Computed values

Q: What does vdW-DF-C09 give for the monoclinic Cu3 Pt1 Zn1(001) surface (space group C2/m) (film thickness 16.5 Å)?
A: The calculated Eg is 0.0 eV.

Task: estimate the HSE06+D3 result for a 2D sheet of rhombohedral Ba1 Bi2 O4 (space group R-3m) (3L).
Answer: calculated Eg 3.3 eV

Q: What does rMS-RPBEl give for tetragonal Cu2 Fe1 Ni1 (space group P4mm)?
A: The calculated Eg is 0.0 eV.

Task: estimate the HSE06+D3(BJ) result for the monoclinic copper diphosphide(001) surface (space group P21/c) (film thickness 13.7 Å).
Answer: calculated Eg 0.4 eV
When bulk CuP2 (P21/c) is measured, the band gap is 1.51 eV (optical absorption edge at room temperature).

Task: estimate the HSE06 result for a (10-10)-cut slab of Ta1 W6 (roughly 10 Å in thickness, a {541} face of the cubic parent, outermost tungsten substituted with molybdenum).
Answer: calculated Eg 0.0 eV

Q: What does PBEsol give for Sb4SiSe2S6 (space group R3m)?
A: The calculated Eg is 0.7 eV.

Task: estimate the PBEsol result for the (10-10) surface of kotulskite (PdTe) (space group P63/mmc) (3.6 Å film).
Answer: calculated Eg 0.0 eV
Experiment gives bulk PdTe (NiAs type, P63/mmc) a band gap of 0 eV (a metal, no gap).

Task: estimate the HISS result for the (110) surface of FeF2 (space group C2/m) (12.0 Å film) (remark: not the ground state).
Answer: calculated Eg 4.5 eV